DFT results

trigonal TaZrSTe3 (space group P3m1, #156) | rVV10 | formation energy from the elements -0.69 eV atom⁻¹
trigonal TiPt2Si6 (space group P-3m1, #164) | r2SCAN | formation energy from the elements -0.35 eV atom⁻¹
monoclinic MoPt3Se8 (space group C2/m, #12) | rev-vdW-DF2 | formation energy from the elements -0.32 eV atom⁻¹
monoclinic Si5Ge6C (space group Pm, #6) | PBEsol | formation energy from the elements 0.18 eV atom⁻¹
hexagonal CsPuCO5 (space group P6_3/mmc, #194) | PBEsol | formation energy from the elements -2.36 eV atom⁻¹
tetragonal Ir8Pt (space group I4/mmm, #139) | HSE06 | formation energy from the elements 0.03 eV atom⁻¹
monoclinic Al8N2AsP3Sb2 (space group C2, #5) | PBEsol | formation energy from the elements -0.53 eV atom⁻¹
tetragonal Ti7Sb (space group I4/mmm, #139) | RPA@r²SCAN | formation energy from the elements -0.18 eV atom⁻¹
rhombohedral GaB4N2P3 (space group R3m, #160) | r²SCAN+rVV10 | formation energy from the elements -0.25 eV atom⁻¹
monoclinic Cd4HgSTe4 (space group Cm, #8) | SOGGA11 (remark: doubtful: it includes the strain energy of another functional's geometry) | formation energy from the elements -0.43 eV atom⁻¹
monoclinic NbNi3 (space group P2_1/m, #11) | MACE-MPA-0 (machine-learned potential) | formation energy from the elements -0.29 eV atom⁻¹; vs lab value: NbNi3 (Pmmn): formation enthalpy = -127.2 kJ/mol (powder, calorimetry)
rhombohedral HgIn4P4Te (space group R3m, #160) | r2SCAN | formation energy from the elements -0.30 eV atom⁻¹
orthorhombic GaBPAs (space group Pmm2, #25) | PET-MAD-S 1.6 (machine-learned potential) | formation energy from the elements -0.18 eV atom⁻¹
rhombohedral Au2BiSe (space group R-3m, #166) | PBEsol | formation energy from the elements 0.01 eV atom⁻¹
cubic WAlF6 (space group Fm-3m, #225) | r2SCAN | formation energy from the elements -2.74 eV atom⁻¹
rhombohedral Zr6CAs (space group R-3, #148) | r²SCAN+SOC | formation energy from the elements -0.47 eV atom⁻¹
alpha-B2O3, P3121 before optimization | BLYP (remark: doubtful: it includes the strain energy of another functional's geometry) | formation energy from the elements -2.47 eV atom⁻¹; vs lab value: formation enthalpy = -1272.8 kJ/mol (α (hexagonal), single crystal)
orthorhombic Cu3AsTe4 (space group Pmn2_1, #31) | r2SCAN (remark: doubtful: it includes the strain energy of another functional's geometry) | formation energy from the elements -0.06 eV atom⁻¹
trigonal Hf3NbC2Si2 (space group P-3m1, #164), P-3m1 site ordering, fraction of unlike pairs = 17% | r2SCAN | formation energy from the elements -0.82 eV atom⁻¹
trigonal TaNb6WC4 (space group P3m1, #156) | HSE06 | formation energy from the elements -0.61 eV atom⁻¹
Ti2V2SiGe (space group I4mm) | PET-OMat-S (machine-learned potential) | formation energy from the elements -0.62 eV atom⁻¹
B20 CrGe (space group P213) | MACE-MPA-0 (machine-learned potential) | formation energy from the elements 0.01 eV atom⁻¹
monoclinic Ba3Bi2As4 (space group C2/c, #15) | r2SCAN (remark: doubtful: it includes the strain energy of another functional's geometry) | formation energy from the elements -0.82 eV atom⁻¹
W3MoS8 (space group P-6m2) | SG4 (remark: doubtful: it includes the strain energy of another functional's geometry) | formation energy from the elements -0.89 eV atom⁻¹